DFT results

## AgAuZnSiS4 in I-4, #82, (001) plane strained biaxially by +2%, remaining dimensions unchanged
optB88-vdW results
calculated smallest direct gap: 0.831 eV

## Sc2VPO8 in Amm2
r2SCAN results
calculated smallest direct gap: 3.481 eV
measured: ScV0.5P0.5O4 (alloy, I41/amd): band gap = 3.46 eV (295 K, diffuse reflectance)